Computed values

CuRhO₂ in No. 194 by r2SCAN+U, at 300 K with vibrations => atomic volume at room temperature with phonon contributions (r2SCAN+U) 11.83 Å³ per atom; vs expt.: CuRhO2 (R-3m): volume 11.71 Å³/atom (diffraction)
AlTiSbO₆ in No. 102 by r2SCAN+U, at 300 K with vibrations => atomic volume at room temperature with phonon contributions (r2SCAN+U) 10.39 Å³ per atom